When the (101) tetragonal NiCoSi4 surface in No. 123 (film thickness 12.3 Å) is calculated with DFT-PBEsol, the work function Φ is 4.94 eV.
When an isolated sheet of monoclinic SnTiS2Se2 in No. 10 (2 monolayers) is calculated with PBE+D3(BJ), the work function Φ is 5.89 eV.
When the (11-20) hexagonal CuAgLa surface in No. 187 (film thickness 4.6 Å) is calculated with DFT-PBE, the work function Φ is 3.70 eV.
We ran DFT-PBEsol on the (110) L10 FeNi surface (film thickness 8.7 Å) and found that its work function Φ is 4.73 eV.
We ran PBE+D3(BJ) on the (10-10) dhcp aluminum surface (film thickness 4.9 Å) and found that its work function Φ is 4.06 eV. Measurements on Al (Fm-3m) find a work function of 4.2 eV (average value).
We ran PW91 on the (110) surface of Ni2GeSi in Pmm2 (6.9 Å film) and found that its work function Φ is 4.74 eV.
When the (010) monoclinic Nb2TiZrN4 surface in No. 12 (film thickness 4.7 Å) is calculated with DFT-PBE, the work function Φ is 3.57 eV.
We ran DFT-PBE on the (100) monoclinic Al6Ag surface in No. 12 (film thickness 4.3 Å) and found that its work function Φ is 4.40 eV.
When the (100) surface of PdNiGe in P4/nmm (3.6 Å film) is calculated with RPBE, the work function Φ is 4.44 eV.
When the (001) surface of CoPtGeSi in P21 (5.5 Å film) is calculated with revPBE, the work function Φ is 4.96 eV.
We ran DFT-PBE on the (110) face-centered cubic gold surface (film thickness 13.0 Å) and found that its work function Φ is 4.97 eV. Experiment gives it a work function of 5.37 eV (fcc, (110) face).
When the (101) tetragonal Ni2KS2 surface in No. 139 (film thickness 3.7 Å) is calculated with DFT-r2SCAN, the work function Φ is 4.33 eV.
We ran RPBE on the (010) surface of PdAuSn8 in C222 (17.7 Å film) and found that its work function Φ is 3.86 eV.
When the (11-20) rhombohedral AlGa2InSb4 surface in No. 160 (film thickness 6.6 Å) is calculated with DFT-PBEsol (remark: doubtful), the work function Φ is 4.69 eV.
When a sheet of WTe2 in Pmn21 (2 layers) is calculated with PBE+D3(BJ) (remark: doubtful: the result may have an error that comes from the set-up or the analysis), the work function Φ is 4.39 eV. Experiment gives WTe2 (Pmn21) a work function of 4.9 eV ((001) face, laser ARPES).
We ran RPBE on the (11-20) hexagonal AgCo surface in No. 187 (film thickness 4.1 Å) and found that its work function Φ is 3.92 eV.
When the (110) surface of MoFeCuMg in P4mm (7.5 Å film) is calculated with DFT-PBE, the work function Φ is 3.95 eV.
We ran RPBE on the (100) tetragonal Ta2Se surface in No. 129 (film thickness 8.4 Å) and found that its work function Φ is 3.59 eV.
When a (10-10) slab of hexagonal zirconium mononitride (ZrN) in No. 194 (film thickness 8.2 Å) is calculated with DFT-PBEsol, the work function Φ is 3.44 eV. As measured, ZrN (Fm-3m) has a work function of 3.9 eV.
When the (010) monoclinic HfZrSi2 surface in No. 11 (film thickness 5.6 Å) is calculated with DFT-r2SCAN, the work function Φ is 3.77 eV.
When the (100) tetragonal Ga6TaY surface in No. 107 (film thickness 6.0 Å) is calculated with DFT-PBE, the work function Φ is 4.14 eV.
We ran DFT-r2SCAN on the (110) tetragonal ZrTi2CN2 surface in No. 107 (film thickness 8.7 Å) and found that its work function Φ is 2.76 eV.
We ran MS2 on a (001) slab of orthorhombic iron monoboride (FeB) in No. 62 (film thickness 5.9 Å) and found that its work function Φ is 4.66 eV. Experiment gives FeB (Pnma) a work function of 3.6 eV.
When the (001) orthorhombic Mo2WSi6 surface in No. 21 (film thickness 6.6 Å) is calculated with DFT (LDA), the work function Φ is 4.36 eV.
We ran DFT-r2SCAN on the (101) tetragonal TaP4 surface in No. 123 (film thickness 5.4 Å) and found that its work function Φ is 4.75 eV.
When the (0001) surface of VAlO3 in R-3 (18.2 Å film) is calculated with DFT-PBEsol, the work function Φ is 3.45 eV.
When the (111) α-chromium metal surface (film thickness 6.5 Å) is calculated with DFT-PBEsol, the work function Φ is 4.34 eV. Measurements on Cr (Im-3m) find a work function of 4.6 eV (clean surface).
We ran vdW-DF-cx on the (100) orthorhombic CoRhV2Ge2 surface in No. 31 (film thickness 7.4 Å) and found that its work function Φ is 4.74 eV.
When the (100) orthorhombic Fe2SeTe surface in No. 59 (film thickness 3.9 Å) is calculated with DFT-PBEsol, the work function Φ is 4.50 eV.
When the (100) surface of W2CoB2 in Immm (7.9 Å film) is calculated with DFT-PBEsol, the work function Φ is 4.76 eV.
We ran DFT-PBE on the (110) tetragonal VTaC2 surface in No. 123 (film thickness 4.4 Å) and found that its work function Φ is 3.54 eV.
When the (010) orthorhombic IrGe surface in No. 62 (film thickness 7.1 Å) is calculated with WC, the work function Φ is 4.77 eV.